compound  symmetry  case  measured  functional  remark  result
TiTa3Si8  #21  uniaxially strained by -2.4% along [010]  -  DFT-PBEsol  -  V/N 14.1 Å³ per atom
Ni3CdCs4F12  #166  -  -  DFT-PBEsol  doubtful  m_e* 7.46 m0
Na  Im-3m  -  volume = 39.49 Å³/atom (293 K, diffraction)  rev-vdW-DF2  -  V/N 36.9 Å³ per atom
BST50 (BaSrTi2O6)  #6  -  -  rigid-ion Morse (force field)  doubtful  V/N 12.4 Å³ per atom
Sc2GaAlSe6  R3  -  -  DFT-PBEsol  -  C13 28.94 GPa; C33 81.82 GPa; C44 28.47 GPa; Poisson's ratio (Hill) 0.260; aggregate compressional wave velocity V_P 4.378 km/s; transverse acoustic velocity v_T in polycrystalline form 2.495 km/s
rorisite (CaFCl)  #129  pressure: 2.5 GPa  CaFCl (P4/nmm) at ambient pressure: volume = 17.23 Å³/atom (diffraction)  r²SCAN+rVV10  -  V/N 16.3 Å³ per atom
VW2S4Se2  -  sheet  -  RPBE  -  N(E) within ~0.2 eV of E_F 0.389 states/eV per atom; electron spin polarization in an energy window around E_F 0.09 %; max. atomic spin moment m_s 0.313 μ_B
MoWS2Se2  #6  uniaxially strained by +4.5% along [100]  -  PBE+D3(BJ)  -  maximum distance from W to its first-shell neighbors 2.559 Å; mean transverse strain ε_trans -0.941 %
L12 AuNi3  -  -  -  DFT-PBEsol  -  V/N 12.0 Å³ per atom
NbScSr2O6  #87  uniaxially strained by +1.5% along [100]  -  DFT (r2SCAN)  doubtful  direction-averaged hole mass m_h (harmonic mean) 2.031 m0
strontium hafnate (SrHfO3)  #221  in the unit cell of SrTiO3  unstrained SrHfO3 (cubic perovskite, Pm-3m): band gap = 6.1 eV  DFT-PBE  -  computed energy band gap 3.98 eV
ZnSiN2  P3m1  -0.5% uniaxial strain along [0001]  -  DFT-PBEsol  -  strain energy 0.320 meV per atom; uniaxial stress (+ tensile, − compressive) -1.836 GPa
FeNi5O6  C2/m  +1% biaxial strain in the (001) plane  -  SevenNet-0 (machine-learned potential)  not the ground state  V/N 9.7 Å³ per atom
silicon nitride (Si3N4)  #227  in the unit cell of Ge3N4  unstrained Si3N4 (amorphous): electronic permittivity = 3.8, refractive index = 2.02 (at 633 nm)  DFT-PBE  -  wavenumber of the lowest-lying optical phonon at the Brillouin zone centre (negative if imaginary) 220.5 cm^-1; orientationally averaged electronic relative permittivity ε_r,∞ 6.258; zero-frequency electronic refractive index (directional average) 2.502; double refraction (n_e − n_o) 0.000
GaScY2N4  #166  -  -  DFT (r2SCAN)  -  wavenumber of the lowest-lying optical phonon at the Brillouin zone centre (negative if imaginary) 69.91 cm^-1
SnPb2I6  #156  (0001) biaxial strain, ε = +4.5%  -  rev-vdW-DF2  -  computed energy band gap 1.74 eV
Lu2Zr3Al3  Amm2  -  -  DFT-PBE  -  N(E) within ~0.2 eV of E_F 0.816 states/eV per atom
copper thiochromite (CuCr2S4)  #227  -  volume = 16.91 Å³/atom (diffraction)  SevenNet-0 (machine-learned potential)  -  V/N 17.1 Å³ per atom
AlBN2  #187  pressure: 2 GPa  -  PBE+D3(BJ)  -  m_e* 0.62 m0
WC-type tungsten mononitride  -  -  -  DFT (LDA)  -  Debye temperature from elastic wave velocities 524.6 K
hcp Al  P63/mmc  -  Al (Fm-3m): Poisson's ratio = 0.345 (293 K, isotropic aggregate), longitudinal speed of sound = 6.42 km/s (polycrystal, 295 K); Al (phase not stated): transverse speed of sound = 3.04 km/s (298 K, orientation average)  DFT-PBEsol  -  C13 55.99 GPa; C33 118.5 GPa; C44 13.39 GPa; Poisson's ratio (Hill) 0.371; aggregate compressional wave velocity V_P 6.301 km/s; transverse acoustic velocity v_T in polycrystalline form 2.849 km/s
TaNb4C5  R-3m  +4.5% biaxial strain in the (0001) plane, other dimensions held  -  DFT-PBE  -  ⟨d_NN⟩ 2.302 Å; min. C–1NN distance 2.296 Å; maximum distance from C to its first-shell neighbors 2.327 Å
GaIn2P3  #44  -  -  PET-MAD-S 1.6 (machine-learned potential)  -  Debye temperature from elastic wave velocities 326.4 K
MoW2Se6  -  sheet, in the unit cell of W2MoS6  -  DFT-PBE  -  electron affinity 3.58 eV
NaNO3  R32  +6.75% shear strain between [1-100] and [0001]  NaNO3 (R-3c): highest zone-centre phonon = 1384 cm⁻¹ (powder, film, micro-Raman)  DFT (LDA)  without LO-TO splitting  highest Γ-point phonon frequency 1396 cm^-1
AlAu  #166  -  -  revPBE+D3(BJ)  -  N(E) within ~0.2 eV of E_F 0.342 states/eV per atom; average Fermi velocity 9.667 10⁵ m/s; relative energy vs. the P21/m polymorph 104.2 meV per atom
CuPt-ordered Ga0.5Al0.5As  -  pressure: 1.5 GPa  -  GFN1-xTB (tight binding)  -  V/N 22.3 Å³ per atom
SnS2  I-42d  -  SnS2 (P-3m1): band gap = 2.2 eV (298 K, direct)  r²SCAN+D3(BJ)  -  computed energy band gap 2.02 eV
PbGe5C2  #156  -  -  optB88-vdW  -  E_form 1.11 eV/atom
ordered GaSe0.25S0.75  #156  -  -  PBE+D3(BJ)  -  cell length a 3.649 Å; lattice constant c 15.58 Å; mass density 4.196 g/cm^3; ⟨d_NN⟩ 2.387 Å; min. S–1NN distance 2.366 Å; maximum distance from S to its first-shell neighbors 2.368 Å
VTa2NbC4  Pmm2  -0.75% uniaxial strain along [100]  -  DFT (r2SCAN)  -  maximum distance from C to its first-shell neighbors 2.247 Å; mean transverse strain ε_trans 0.174 %
In2Cu3ScO6  #12  -  -  DFT-PBEsol  -  E_form -1.55 eV/atom